DFT results

## SbAsP2 (Cm, No. 8)
rVV10 results
average volume per atom: 26.2 Å³ per atom

## magnesium peroxide (MgO2) (Immm, No. 71)
hybrid DFT (HSE06) results
average volume per atom: 9.5 Å³ per atom

## Zn3Mg2SSe4 (R3m, No. 160)
PET-OMat-S (machine-learned potential) results
average volume per atom: 24.2 Å³ per atom

## TlHg2LiS4 (I-42m, No. 121)
DFT-PBEsol results
average volume per atom: 24.3 Å³ per atom

## Al3NiRu2 (P4/mmm, No. 123)
hybrid DFT (HSE06) results
average volume per atom: 12.8 Å³ per atom

## RhNb5 (P2/m, No. 10)
hybrid DFT (HSE06) results
average volume per atom: 17.0 Å³ per atom

## TiGe2O6 (P-31m, No. 162)
rigid-ion Morse (force field) results
average volume per atom: 9.8 Å³ per atom

## InSc4GeC2 (P-6m2, No. 187)
HSE12s results
average volume per atom: 17.6 Å³ per atom

## Nb2Pd (Fmmm)
DFT (LDA) results
average volume per atom: 16.1 Å³ per atom

## YClBr2 (C2/m, No. 12), +1.5% biaxial strain parallel to (001)
DFT (LDA) results
average volume per atom: 32.0 Å³ per atom

## Al2NP (R3m, No. 160), -3.6% biaxial strain parallel to (0001)
SCAN+rVV10 results
average volume per atom: 14.1 Å³ per atom

## Co2CdMgO4 (R3m, No. 160)
SevenNet-l3i5 (machine-learned potential) results
remark: not the ground state
average volume per atom: 13.3 Å³ per atom

## Al3InPSb3 (R3m, No. 160)
OFR2 results
average volume per atom: 27.9 Å³ per atom

## In4NPAs2 (R3m, No. 160), under uniaxial strain of -1% in the [1-100] direction
DFT-PBEsol results
average volume per atom: 24.0 Å³ per atom

## AgYNa2I2Br4 (P1, No. 1)
hybrid DFT (HSE06) results
average volume per atom: 34.4 Å³ per atom

## Zn2CdCaTe4 (R3m, No. 160)
DFT-PBEsol results
average volume per atom: 32.7 Å³ per atom

## BaCu2GeSe4 (I222), +1.5% biaxial strain in the (001) plane
DFT (LDA) results
average volume per atom: 24.3 Å³ per atom

## gold (Au)
EAM (force field) results
average volume per atom: 17.0 Å³ per atom
observed: volume = 16.96 Å³/atom (diffraction)

## ZnCuAs (P6_3mc, No. 186), +2.4% biaxial strain parallel to (11-20)
PET-MAD-S 1.6 (machine-learned potential) results
average volume per atom: 18.5 Å³ per atom

## TaMo4 (I4/m)
r2SCAN+SOC results
average volume per atom: 16.0 Å³ per atom

## famatinite-type Cu3AsSe4
DFT-PBEsol results
average volume per atom: 21.0 Å³ per atom

## VNiSb (F-43m), at 2.5 GPa
DFT-PBEsol results
average volume per atom: 16.1 Å³ per atom

## β-cristobalite-type GeO2 (I-42d)
DFT-PBEsol results
average volume per atom: 16.1 Å³ per atom
observed: GeO2 (P42/mnm): volume = 9.26 Å³/atom (diffraction)

## In4NAs2Sb (I-4, No. 82)
DFT (r2SCAN) results
average volume per atom: 26.0 Å³ per atom

## Sb2CrO2S3 (I4/mmm)
hybrid DFT (HSE06) results
average volume per atom: 15.8 Å³ per atom

## Li2Nb2Se3S (P3m1)
r2SCAN0+SOC results
average volume per atom: 17.3 Å³ per atom

## SnSc4N2S (P-6m2, No. 187)
vdW-DF2 results
average volume per atom: 16.7 Å³ per atom

## Al3AuLa2CaGe2 (Amm2, No. 38)
hybrid DFT (HSE06) results
average volume per atom: 22.5 Å³ per atom

## TiLiNO (Pmmn, No. 59)
DFT (r2SCAN) results
average volume per atom: 9.1 Å³ per atom

## NiCu2SiSe2Te2 (C2, No. 5)
DFT (LDA) results
average volume per atom: 21.7 Å³ per atom

## InRbPH (P6_3mc, No. 186)
mBEEF results
average volume per atom: 25.6 Å³ per atom

## Ba2F2ClBr (P4mm, No. 99)
DFT (r2SCAN) results
average volume per atom: 24.4 Å³ per atom